First-principles data

1. CoNi2Al3 in No. 123, +6.75% shear strain between [100] and [001]: MEAM (force field) energy relative to the unstrained cell 20.65 meV/atom, shear stress 8.293 GPa
2. Bi2TaSbO8 in No. 65: r2SCAN meta-GGA density 8.244 g/cm³, mean distance to the nearest neighbour 2.033 Å
3. ReSTe in No. 187: vdW-DF-C09 density of states within about 0.2 eV of the Fermi level 0.842 states/eV per atom
4. ordered Na0.5Li0.5AgTe in No. 164: DFT-LDA electron effective mass 0.06 electron masses
5. In2Si2O7 in No. 12: GW (G₀W₀@PBE) calculated band gap 4.98 eV
6. TiMoS4 in No. 187, +2.25% shear strain between [11-20] and [1-100]: DFT-LDA (remark: doubtful) density of states within about 0.2 eV of the Fermi level 0.197 states/eV per atom
7. ScIn2AlO6 in No. 8: MACE-MPA-0 (machine-learned potential) volume 13.1 Å³ per atom
8. ordered In0.5Sc0.5B2N3 in No. 156: MACE-MPA-0 (machine-learned potential) volume 8.6 Å³ per atom
9. cubic CaSnO3: r2SCAN meta-GGA volume 13.0 Å³ per atom; vs measured: volume = 12.28 Å³/atom (diffraction)
10. ScGaO3 in R32, on the lattice of InGaO3: DFT-LDA calculated band gap 3.26 eV
11. Ba2Hf2O5S in No. 139, -2.25% uniaxial strain along [110], other dimensions held: DFT (PBE) mean distance to the nearest neighbour 2.301 Å, shortest distance from O to its first shell of neighbours 2.066 Å, longest distance from O to its first shell of neighbours 2.128 Å
12. Al2Se3 in No. 146, +0.75% biaxial strain in the (0001) plane: r2SCAN meta-GGA strain normal to the (0001) plane -0.383 %